{"formula": "orthorhombic KCNS", "sg": "Pbcm", "case": "+2% [100] uniaxial strain", "xc": "PBEsol", "cell parameter a [Å]": 6.793, "unit-cell parameter b [Å]": 6.507, "unit-cell parameter c [Å]": 7.479, "crystallographic density Dx [g/cm³]": 1.952, "average nearest-neighbor distance [Å]": 1.732, "shortest N–X distance (X in the first shell) [Å]": 1.193, "experiment": "KCNS (Pbcm): a = 6.66, b = 6.635, c = 7.58 Å (diffraction, on the paper's own axes); unstrained KCNS (orthorhombic, Pbcm): density 1.886 g/cm³"}
{"formula": "tetragonal HfPdCu", "sg": "I4mm", "case": "(110) biaxial strain, ε = -1%", "xc": "r2SCAN", "cell parameter a [Å]": 3.372, "unit-cell parameter c [Å]": 8.276, "crystallographic density Dx [g/cm³]": 12.30, "average nearest-neighbor distance [Å]": 2.735, "shortest Hf–X distance (X in the first shell) [Å]": 2.739, "maximum first-shell Hf–neighbour separation r_max [Å]": 2.775}
{"formula": "LiNbO3-type MgTiO3", "sg": "R3c", "xc": "HSE06", "cell parameter a [Å]": 5.060, "unit-cell parameter c [Å]": 13.70, "crystallographic density Dx [g/cm³]": 3.942, "average nearest-neighbor distance [Å]": 1.882, "shortest Mg–X distance (X in the first shell) [Å]": 2.046, "maximum first-shell Mg–neighbour separation r_max [Å]": 2.139, "experiment": "a = 5.077, c = 13.716 Å (LiNbO3-type, quenched from 21 GPa and 1600 °C, measured at ambient pressure, powder X-ray diffraction); MgTiO3 (rhombohedral, R-3): density 3.84 g/cm³"}
{"formula": "CdHgSTe", "sg": "P3m1", "case": "+1% biaxial strain in the (11-20) plane", "xc": "r2SCAN", "cell parameter a [Å]": 4.425, "unit-cell parameter c [Å]": 7.307, "crystallographic density Dx [g/cm³]": 6.400, "average nearest-neighbor distance [Å]": 2.646, "shortest Hg–X distance (X in the first shell) [Å]": 2.579, "maximum first-shell Hg–neighbour separation r_max [Å]": 2.798}